First-principles data

AlLa3O(221) surface (Pm-3m); r²SCAN; surface energy 1.07 J/m²
Ni9SiSb2 (P-3m1); r²SCAN; width of the hyperbolic range of photon energy 0.00 eV; chroma C* 10; lightness L* 83; redness a* 0.00; yellowness b* 10; least plasma energy over polarisations 2.93 eV
MgY2BaO5 (Pnma), temperature: 300; r²SCAN; lattice thermal conductivity along c at 300 K by the Boltzmann equation in r2SCAN 3.91 W/(m K)
W4Ca7O19 (C2/m); G0W0@r2SCAN; electrons' onset of fast impact ionisation by G0W0 9.12 eV; calculated band gap by G0W0, as the ionisation rates use it 4.65 eV; holes' onset of fast impact ionisation by G0W0 16.7 eV; lifetime of electrons 15 eV above the conduction bottom by G0W0 1.09 fs
Sc5Mo2C7 (Cmmm); isotropic Eliashberg theory in r2SCAN; superconducting temperature by isotropic Eliashberg theory 0.0 K
Co3TaSc2 (Cmmm); r2SCAN+rVV10; calculated band gap 0.00 eV
zinc-blende MgTe; HSE06; calculated band gap 3.28 eV [experiment: band gap = 3.6 eV]
ZnIn4P4S (R3m); r2SCAN+rVV10; lattice thermal conductivity in its best direction at 300 K by the Boltzmann equation in r2SCAN 12.63 W/(m K); rise in the lattice thermal conductivity in r2SCAN with dispersion forces at 300 K with one isotope of each element 0.88 %
Nb3Te2 (I4/mmm); linear response in r2SCAN; electron-phonon coupling λ in r2SCAN 0.52
In2AgAsTe2 (Cc), temperature: 300; Boltzmann equation in r2SCAN+rVV10; mean lattice thermal conductivity at 300 K by the Boltzmann equation in r2SCAN 1.91 W/(m K); lattice thermal conductivity in its worst direction at 300 K by the Boltzmann equation in r2SCAN 1.78 W/(m K); ratio of the best direction's lattice thermal conductivity to the worst's at 300 K by the Boltzmann equation in r2SCAN 1.20; mean width of the phonons, as a share of their frequency, at 300 K by the Boltzmann equation in r2SCAN 3.30 %; share of the lattice thermal conductivity that is tunnelling between modes at 300 K by the Boltzmann equation in r2SCAN 5.43 %
NbTa5C6 (C2/m); r²SCAN; ratio of the second-greatest to the greatest of the three principal plasma energies 0.98; share of sunlight that a flat surface absorbs 31 %; transmittance of daylight through a film 10 nm thick 46 %; plasmonic quality −ε1/ε2 at 633 nm 0.93; reflectance at 633 nm 65 %; contrast of the reflectance between polarisations at 633 nm 1 points
Ta5W (C2/m), (201) surface; r2SCAN+rVV10; surface energy 3.17 J/m²
Ti4MoRe5 (P4/mmm), (103) surface; r²SCAN; work function 4.20 eV
InRbTe2 (I4/mcm); HSE06; calculated band gap 1.89 eV
SnHf3O8 (P2); r2SCAN+rVV10; shear modulus 80 GPa; Young's modulus 209 GPa
ordered GeTe0.5S0.5 (P2_1/m); r²SCAN; volume 26.5 Å³ per atom
Cu3Au-type Ni3Mn; r²SCAN; shear modulus 100 GPa; Young's modulus 256 GPa
La3P2Te (C2/m); r²SCAN; contrast of the reflectance between polarisations at 633 nm 0 points; mean ε2 of the transitions between bands from 800 to 2500 nm 1.4; mean absorption of a small sphere in water from 700 to 1350 nm 11.4 μm² per μm³; mean absorption of a small sphere in water from 400 to 700 nm 8.3 μm² per μm³
chalcopyrite ZnSiP2 (I-42d); r2SCANh, of the electrons alone, at long wavelengths; birefringence 0.010; refractive index 2.988 [experiment: size of the birefringence = 0.007 (at 2066 nm, 300 K), refractive index = 3.31 (at 600 nm, in the basal plane, 300 K)]
Al6Pd5 (P-3m1); r²SCAN; resistivity at 300 K of a square wire 8 nm wide in r2SCAN 22.9 μΩ cm
SnCuDy (P6_3mc); r2SCAN, for the best-conducting or the mean polarisation (remark: above a zero of ε1 at 0.45 eV that is too damped to count); energy of the lowest plasmon for the best-conducting or the mean polarisation 13.99 eV
chalcopyrite ZnSiAs2; a model fitted to full electron-phonon transport (PBEsol, on bands fitted to HSE06's, with spin-orbit coupling); best power factor with holes, as a mean over directions, by a model fitted to full matrix elements 19 μW/(cm K²)
AgYS2 (R3m); HSE06+D3; static permittivity 16.8
CrY2SbO7 (Imma); r2SCAN+U; shear modulus 112 GPa; Young's modulus 281 GPa